DFT results

DFT (PBEsol) predicts that Ru2RhNi (P3m1) has an orientationally averaged ρλ figure of merit of 5.588 10⁻¹⁶ Ω m², a resistivity–mean free path product in the basal plane of 5.405 10⁻¹⁶ Ω m², a ρλ figure of merit for c-axis transport of 5.992 10⁻¹⁶ Ω m², a VRH Poisson's ratio of 0.302, a longitudinal sound velocity v_l (polycrystalline) of 6.337 km/s and an aggregate shear-wave velocity V_S of 3.376 km/s. PBEsol+SOC predicts that AlB2-type zirconium diboride (at p = 10 GPa) has an electronic density of states near the Fermi level (within about 0.2 eV) of 0.095 states/eV per atom. DFT (PBEsol) predicts that PtCu (P-6m2) has a phonon resistivity ρ_ph perpendicular to c at T = 300 K of 3.514 μΩ-cm, a phonon-limited resistivity along the c axis at 300 K of 7.164 μΩ-cm, an electron-phonon coupling strength λ of 0.178 and an electronic MFP λ_e (T = 300 K) of 19.84 nm. DFT (PBE) gives dolomite-type Mg0.5Cd0.5CO3 an E_f of -1.7 eV per atom. MEAM (force field) gives Al (aluminum) (uniaxial strain ε = -1% along [001]) a V/N of 16 Å3/atom. When unstrained Al (Fm-3m) is measured, the volume is 16.60 Å³/atom (diffraction). DFT (PBEsol) gives D022 vanadium trialuminide (I4/mmm) a V/N of 14 Å3/atom. PW91 predicts that Pt2Ga3 (P-3m1) has a V/N of 17 Å3/atom. Measurements on Pt2Ga3 (P-3m1) find a volume of 15.95 Å³/atom (diffraction). r2SCAN meta-GGA gives Sr2ZnP2 (I4/mmm) (remark: doubtful) an E_f of -1.0 eV per atom. PET-OMAD-S (machine-learned potential) gives ordered PtTe0.75S0.25 (I-42m) (remark: doubtful: the cell and its end members may not have kept one structure) a ΔE_mix vs. P42/mmc PtS and P42/mmc PtTe of 67.36 meV per atom. DFT (PBE) predicts that alpha-germanium monotelluride (R3m) (ε_biax = -2.4% in the (0001) plane) has a strain-induced change in total energy of 9.655 meV per atom and a mean in-plane stress (negative in compression) of -2.259 GPa. DFT (PBEsol) gives Ru2Al3 (I4/mmm) (remark: without LO-TO splitting) an ω_max(Γ) of 409 cm^-1. r2SCAN meta-GGA predicts that rocksalt titanium monocarbide (ε_biax = -0.8% in the (001) plane) has an electronic density of states near the Fermi level (within about 0.2 eV) of 0.128 states/eV per atom, a directionally averaged bare plasma frequency of 3.828 eV, a free-carrier plasma energy in the ab plane of 3.841 eV, an unscreened plasma frequency along c of 3.801 eV, an orientationally averaged ρλ figure of merit of 23.19 10⁻¹⁶ Ω m² and a resistivity–mean free path product in the basal plane of 23.08 10⁻¹⁶ Ω m². r2SCAN meta-GGA gives hexagonal tungsten carbide (P-6m2) an electron-phonon resistivity at 300 K of 13 μΩ-cm. In the lab, it shows a resistivity of 19.2 μΩ cm (printed as conductivity). DFT (PBEsol) predicts that CsCl-type CaPd (Pm-3m) has a V/N of 21 Å3/atom. DFT (PBE) predicts that ilmenite LN has an E_f of -2.6 eV per atom. In experiments on LiNbO3 (R3c), the formation enthalpy is -1338 kJ/mol. DFT (PBEsol) predicts that ordered Cd0.5Hg0.5S (R3m) has a G_H of 16.37 GPa, a VRH Young's modulus of 45.06 GPa, an elastic stiffness c11 of 89.17 GPa, an elastic stiffness c12 of 50.23 GPa, an elastic stiffness c13 of 43.89 GPa and an elastic stiffness c33 of 92.86 GPa. PET-OMat-S (machine-learned potential) gives cubic BAs (F-43m) a V/N of 14 Å3/atom. In experiments on BAs (F-43m), the volume is 13.63 Å³/atom (diffraction). AM05 predicts that AgSn3 (P-3m1) has an electronic density of states near the Fermi level (within about 0.2 eV) of 0.472 states/eV per atom and a mean Fermi speed of 9.690 10⁵ m/s. DFT (PBE) gives rocksalt scandium arsenide (Fm-3m) a V/N of 21 Å3/atom. In experiments on it, the volume is 20.39 Å³/atom (diffraction). DFT (PBEsol) predicts that CaTiO3 (calcium titanium oxide) (R-3) has a calculated energy band gap of 3.7 eV. Experiment gives CaTiO3 (perovskite, Pnma) a band gap of 3.5 eV (approximate). LAK predicts that GeSSe (P3m1) (-0.5% uniaxial strain along [0001]) has a calculated direct gap E_g,dir of 1.316 eV. DFT (PBEsol) gives W2IrAg (Pmm2) a density ρ of 18.29 g/cc, a mean nearest-neighbour distance of 2.753 angstrom, a length of lattice vector a of 2.755 angstrom, a unit-cell edge length b of 4.486 angstrom, a c-axis length of 4.904 angstrom and an average Ag-site bond length (12 nearest neighbors) of 2.780 angstrom. DFT (PBEsol) predicts that L12 YIn3 (ε_biax = -0.5% in the (001) plane) has an electronic density of states near the Fermi level (within about 0.2 eV) of 0.443 states/eV per atom, a mean Fermi speed of 7.184 10⁵ m/s, a directionally averaged bare plasma frequency of 6.466 eV, a free-carrier plasma energy in the ab plane of 6.510 eV, an unscreened plasma frequency along c of 6.376 eV and an orientationally averaged ρλ figure of merit of 10.82 10⁻¹⁶ Ω m². DFT (PBEsol) gives Zn2STe (R3m) a calculated direct gap E_g,dir of 0.249 eV.